According to PBE+D3(BJ), S₃Se₅Sn₄ in Cm (under biaxial strain of +2% in the (100) plane) has an electron effective mass of 0.28 electron masses. At the r2SCAN level, VFeO3 in R-3 shows a largest spin moment on one atom of 4.010 μB. At the r2SCAN+D3(BJ) level, an atomically thin sheet of Mg₂SSe₆Sn (remark: doubtful) shows an electron affinity of 4.64 eV. According to r2SCAN, Cd₂S₃SeZn₂ in P3m1 has a bulk modulus of 64 GPa. At the LAK level, CoGe₆NiRu in C2 shows a density of states within about 0.4 eV of the Fermi level of 0.405 states/eV per atom. According to LDA, zinc-blende CdO (under biaxial strain of +1% in the (110) plane) has a volume of 15.9 Å³ per atom. Experimentally, unstrained CdO (Fm-3m) has a volume of 12.95 Å³/atom (diffraction). At the PBEsol level, GeSiTiZr in Pm (uniaxial [010] strain of -0.8%) shows a longest distance from Ti to its first shell of neighbours of 2.913 Å and a mean transverse strain of 0.252 %. At the r2SCAN level, HgSeTe₂Zn₂ in P3m1 (+4.5% biaxial (10-10) strain at constant perpendicular cell length) shows a calculated smallest direct gap of 0.201 eV. According to optB88-vdW, La₂S₆W in R-3 has a bulk modulus of 61 GPa. At the PBE level, Cs₂F₃Rb in I4/mmm (under biaxial strain of +2.4% in the (110) plane) shows a lattice constant a of 4.273 Å, a lattice constant c of 18.43 Å, a density of 4.033 g/cm³, a mean distance to the nearest neighbour of 2.943 Å, a shortest distance from Rb to its first shell of neighbours of 2.920 Å and a longest distance from Rb to its first shell of neighbours of 3.078 Å. According to PBE, defect chalcopyrite ZnGa2S4 in I-4 (+2% biaxial strain in the (001) plane) has an electron effective mass of 0.22 electron masses. According to LDA, CoFeNi₄Pt₂ in Pmmm has a calculated band gap of 0.00 eV. At the PET-MAD-S 1.6 (machine-learned potential) level, LaPd₅ in P6/mmm (under biaxial strain of +1.5% in the (0001) plane) shows an energy relative to the unstrained cell of 5.596 meV/atom and a mean in-plane stress, positive in tension of 3.153 GPa. According to PET-OMAD-S (machine-learned potential), GeSi3 in Pmm2 (at 4 GPa) has a volume of 19.7 Å³ per atom. According to MACE-MPA-0 (machine-learned potential), C₃GeSi₂ in P6₃mc (under biaxial strain of -0.8% in the (11-20) plane) has an energy relative to the unstrained cell of 2.034 meV/atom and a mean in-plane stress, positive in tension of -3.694 GPa. At the PBEsol level, Sc2TaNbO8 in P2 (P2 order with 50% unlike pairs) shows an energy relative to the P2 order with 75% unlike pairs of 42.74 meV/atom. According to PBE+D3(BJ), TiS2 in P-3m1 (+1.5% biaxial strain in the (0001) plane, other dimensions held) (remark: doubtful) has a density of states within about 0.2 eV of the Fermi level of 0.153 states/eV per atom. According to GW (G0W0 from PBE), BiF₆Li in R-3 has a calculated band gap of 6.19 eV. At the SevenNet-0 (machine-learned potential) level, hcp Lu (at a pressure of 2 GPa) shows a volume of 28.4 Å³ per atom. When Lu (P63/mmc) at ambient pressure is measured, the volume is 29.69 Å³/atom (diffraction). According to PET-OMAD-S (machine-learned potential), SnSi4C5 in R3m has a shear modulus (Hill average) of 142.4 GPa, a Young's modulus (Hill average) of 342.1 GPa, an elastic constant C11 of 394.3 GPa, an elastic constant C12 of 102.4 GPa, an elastic constant C13 of 64.30 GPa and an elastic constant C33 of 470.7 GPa. At the PBE+rVV10L level, FeW in Cmmm shows a calculated band gap of 0.00 eV. At the PBEsol level, Hf₂N₇Ti₅ in C2/m (C2/m chemical order, 43% hetero-pairs) shows a volume of 10.0 Å³ per atom. According to r2SCAN, AgGaTe₂ in C2/m (constrained to the AuGaTe₂ lattice) has a mean distance to the nearest neighbour of 2.877 Å and a mean distance from the Ag site to its 6 nearest neighbours of 2.929 Å. According to PBE, Lu₃S₄Zr in Pm-3m has a calculated band gap of 0.00 eV. At the RPBE level, Bi₄Ca₂MnZr in P-4m2 shows a magnetic moment of 0.38 μB per atom. According to PBEsol, Co₅Fe₄Pt in Cmmm (uniaxial [001] strain of -1%) has a lattice constant a of 2.824 Å, a lattice constant b of 4.108 Å, a lattice constant c of 19.73 Å, a density of 10.35 g/cm³, a mean distance to the nearest neighbour of 2.388 Å and a shortest distance from Fe to its first shell of neighbours of 2.361 Å. According to AM05, AlBiPd₄Y₄ in P4/m has a calculated band gap of 0.00 eV. At the PBE+D3 level, HgMg₂S₄Zn in Cm (constrained to the Mg₂HgZnSe₄ lattice) shows a calculated smallest direct gap of 1.273 eV. At the LDA level, AlN in Fm-3m shows a volume of 8.0 Å³ per atom. Experiment gives AlN (P63mc) a volume of 10.43 Å³/atom (diffraction). At the PBE level, an atomically thin sheet of S₂Se₂SnTi (+1.5% equibiaxial in-plane strain) shows a mean distance to the nearest neighbour of 2.559 Å, a height between the outermost atoms of 3.199 Å, a shortest distance from Ti to its first shell of neighbours of 2.468 Å and a longest distance from Ti to its first shell of neighbours of 2.643 Å. According to PBEsol, O₅SnW in Cc (remark: doubtful) has a hole mass (harmonic mean over directions) of 6.081 m_e. At the PBEsol level, FeNaO₆Y₂ in R-3 (uniaxial [0001] strain of +1.5%) shows a magnetic moment of 0.30 μB per atom.